First-principles data

KBiHf2O6 in R3, no. 146 / PBE / theoretical least direct gap: 3.66 eV
NaBF4 in P-43m, no. 215 / r2SCAN / electronic permittivity by r2SCAN: 1.73
NiTa3S6 in Cm, no. 8 / r2SCANh / theoretical band gap: 0.00 eV; vs experiment: NiTa3S6 (P6322): band gap = 0 eV (metallic, no gap)
CsGaF4 in I41/a / r2SCAN / net moment: 0.00 μB/atom
cubic BaZrO3 in Pm-3m, no. 221 / r2SCAN / shear modulus: 100.6 GPa / Young's modulus: 250 GPa; vs experiment: shear modulus = 103 GPa (cubic perovskite), Young's modulus = 240.5 GPa (polycrystal, 96% dense, 298 K)
LaIr2P2 in I4/mmm / PBE / volume: 18.2 Å³/atom
RaSrSnO4 in Aem2, no. 39 / r2SCAN / density: 7.25 g/cm³ / energy above competing phases: 32 meV/atom / cohesive energy: 5.09 eV/atom
Ca3AlN3 in C2/m, no. 12 / PBE / density: 3.04 g/cm³ / energy above competing phases: 35 meV/atom / cohesive energy: 4.53 eV/atom; vs experiment: Ca3AlN3 (monoclinic, P21/c): density = 2.993 g/cm³ (single crystal, calculated from X-ray cell)
MnFeO2 in P-3m1, no. 164 / r2SCAN+U+rVV10 / theoretical band gap: 1.80 eV
Fe3AlO6 in R3m, no. 160 / r2SCAN / largest atomic moment: 3.80 μB / magnetisation: 0.57 T / lead of parallel spins over the best other order: -219.6 meV per magnetic atom
BaGa2SnSe6 in P1, no. 1 / PBEsol / energy of formation: -0.82 eV/atom
NaZnH3 in Pm-3m, no. 221 / PBE / density: 3.04 g/cm³ / energy above competing phases: 101 meV/atom / cohesive energy: 1.81 eV/atom / states at Fermi level: 0.07 per eV per atom
AlTaO4 in I4_1md, no. 109 / r2SCAN / volume: 10.3 Å³/atom; vs experiment: AlTaO4 (C2/m): volume = 11.73 Å³/atom (diffraction)
Na4Bi2HgO8 in P2 / r2SCAN / density: 6.54 g/cm³ / energy above competing phases: 25 meV/atom / cohesive energy: 3.41 eV/atom
CsTlTe in Pnma / PBE / net moment: 0.00 μB/atom
CoCrF6 in P-1, no. 2, element: Co / PBEsol+U+V / mean U by linear response: 6.42 eV / mean V to the ligands by linear response: 1.19 eV / d share of the valence-band top by PBEsol+U+V: 33 %
Li5Fe2N4 in I222 / PBE / energy of formation: -0.40 eV/atom
TaON in I41md / r2SCAN+rVV10 / density: 8.99 g/cm³ / energy above competing phases: 106 meV/atom / cohesive energy: 7.47 eV/atom
RbAl2PS6 in I4cm, no. 108 / r2SCAN / energy of formation: -1.04 eV/atom
LaRhPtGeSi in P4/nmm, no. 129 / r2SCAN / density: 9.70 g/cm³ / energy above competing phases: -15 meV/atom / cohesive energy: 5.83 eV/atom / states at Fermi level: 0.39 per eV per atom
CoHBO3 in Cc, no. 9 / r2SCAN / density: 3.88 g/cm³ / cohesive energy: 5.33 eV/atom
Li2FeCl4 in Cmmm / r2SCAN+rVV10 / energy of formation: -1.71 eV/atom
Li4MnCl6F in I-4m2, no. 119 / r2SCAN / volume: 21.5 Å³/atom
Cs3Mo2Cl9 in R3m, no. 160 / r2SCAN+U / magnetisation: 0.00 T
TlMnCl3 in Pnma / r2SCAN+U / largest atomic moment: 4.47 μB / magnetisation: 0.00 T / lead of parallel spins over the best other order: -35 meV per magnetic atom; vs experiment: TlMnCl3 (phase not stated): ordered moment = 4.7 μB (for Mn, 4.2 K, neutron diffraction)
CaMg2N2 in P-3m1, no. 164 / an optimally tuned hybrid / theoretical band gap: 3.65 eV; vs experiment: band gap = 3.2 eV (trigonal P-3m1, powder, 300 K, diffuse reflectance)
Ce2HfO6 in I4/mmm, no. 139 / r2SCAN+rVV10 / volume: 12.4 Å³/atom
Mg4Ni3CuSi4 in Pm, no. 6 / a learned potential, on a structure that the potential relaxed and DFT didn't / volume by a learned potential, on a structure that it relaxed and DFT didn't: 13.69 Å³ per atom / formation energy by a learned potential, on a structure that it relaxed and DFT didn't: -0.320 eV per atom / energy above rivals by a learned potential, on a structure that it relaxed and DFT didn't: 37 meV per atom
KN3 in P3_121, no. 152 / HSE06 / theoretical band gap: 6.06 eV
LuThTeBr5 in Pm, no. 6 / rev-vdW-DF2 / theoretical band gap: 1.50 eV
tetragonal BaC2 / r2SCANh / net moment: 0.00 μB/atom
KPdReO5 in Imma, no. 74 / r2SCAN / largest atomic moment: 0.14 μB / magnetisation: 0.02 T / size of the spin polarisation at Fermi level: 7 %